| compound | space group | system | method | result | measured |
|---|---|---|---|---|---|
| Ni$_{3}$Co$_{3}$Fe$_{2}$ | Pmmm, #47 | (001) in-plane biaxial strain of +4.5% | DFT-PBE | net magnetic moment 1.48 μB/atom | - |
| rhombohedral In2AlGaO6 | No. 146 | under biaxial strain of +2% in the (0001) plane, other dimensions fixed | HSE06@PBE | calculated band gap 3.43 eV | - |
| rock-salt RbBr | Fm-3m | - | DFT-r2SCAN | volume 41.5 Å³/atom | volume = 40.65 Å³/atom (diffraction) |
| Nb$_{3}$Ta$_{2}$TiN$_{6}$ | P3m1, #156 | - | DFT-r2SCAN | lattice constant a 2.941 Å; lattice constant c 17.09 Å; density 10.02 g/cm³; mean distance to the nearest neighbour 2.210 Å; shortest distance from Ta to its first shell of neighbours 2.199 Å; longest distance from Ta to its first shell of neighbours 2.230 Å | - |